tetragonal ZrO₂ by rSCAN -> calculated bandgap energy 4.59 eV; vs observed: band gap 5.8 eV (tetragonal)
Hf3Zr3Al2N2 [Amm2] by GGA-PBEsol -> cell length a 8.879 Å, b-axis lattice constant 3.311 Å, c-axis lattice parameter 11.37 Å
Ba₄Nb₂O₉ [#176], Hf replacing Nb, 1 in 4 by GGA-PBEsol -> calculated widest band gap in the vicinity of the Fermi level 3.679 eV, calculated energy gap between occupied and unoccupied states 0.000 eV
SiO2 [I41/amd] by rigid-ion Morse (force field) (remark: doubtful: it relaxed to a cell whose proportions differ from the given one's by over 8%) -> atomic volume 9.0 Å^3/atom; vs observed: SiO2 (P3221): volume 12.57 Å³/atom (diffraction)
gamma-TaNO(100) surface, 6.2 Å film by PET-OMat-S (machine-learned potential) -> specific surface energy 0.78 J/m2
HfTiSiGe [Pmmm], Ga substituting for Ge, 25% Ga by revPBE -> density of states N(E) averaged over approximately EF ± 0.4 eV 0.603 states/eV per atom
TiSb2 [I4/mcm], (101) surface, 10.8 Å film by r²SCAN+SOC -> calculated bandgap energy 0.00 eV
In₂SeS [#186], two-dimensional structure, 1 layer by PW91 (remark: doubtful: it includes the strain energy of another functional's geometry) -> formation enthalpy -0.53 eV per atom
MoNbO₄ [#113] by DFT-LDA -> density of states N(E) averaged over approximately EF ± 0.4 eV 0.408 states/eV per atom
rhombohedral InSe, neutral In vacancy defect (site 2 of 2), 28-atom cell, In-rich by PBE+D3 (remark: doubtful: it includes the strain energy of another functional's geometry) -> E_f 2.26 eV
Co5Ge2Si3 [P4/mmm] by GGA-PBEsol -> atomic volume 11.0 Å^3/atom
rutile-type WO₂(100) surface, 12.5 Å film by PW91 -> density of states N(E) averaged over approximately EF ± 0.2 eV 0.299 states/eV per atom
CdZnTe2 [P3m1] by GGA-PBEsol -> calculated smallest direct gap 0.748 eV
Si₃H, two-dimensional structure, with Cl for the outermost H by HSE06 hybrid DFT -> calculated smallest direct gap 2.348 eV
WSeTe [#186], vanadium replacing W, under -1.5% of biaxial strain in the (0001) plane, 1 in 8 by optB86b-vdW+U (remark: doubtful: the moment doesn't fit the electron count, so bands are partly filled on this k-mesh) -> total magnetic moment per cell 0.878 μ_B, highest spin magnetic moment among all atomic sites 1.105 μ_B
Fe, (001) film, about 7 Å thick by WC -> WF 3.43 eV